Computed values

Compound  Symmetry  Case  Functional  Result  observed
tetragonal BaTiO3  -  -  MACE-MPA-0 (machine-learned potential)  V/N 13.4 Å^3/atom  volume 12.85 Å³/atom (diffraction)
CdCl2  -  2D form, uniaxially strained in-plane by +1%, normal to a shortest lattice vector  GGA-PBEsol  E_vac − E_CBM 3.92 eV  -
IrCo2  C2/m  -  MACE-MPA-0 (machine-learned potential)  Hill-averaged shear modulus GH 134.4 GPa; modulus of elasticity (Hill average) 340.8 GPa  -
trigonal Ge2Bi2Te5  -  -1.5% biaxial (0001) strain at constant perpendicular cell length  rev-vdW-DF2  calculated band gap 0.47 eV  -
Gd4PrCo6Hg11  Cmmm  -  PBE+U  formation enthalpy -0.10 eV per atom  -
MgCu3O4  P3m1  -  GGA-PBEsol  DOS at the Fermi level 0.958 states/eV per atom  -
HgBiSe2S  -  2D form  GGA-PBE  calculated band gap 0.71 eV  -
MgSnO2  P4mm  -  PBE0@PBE  calculated band gap 3.16 eV  -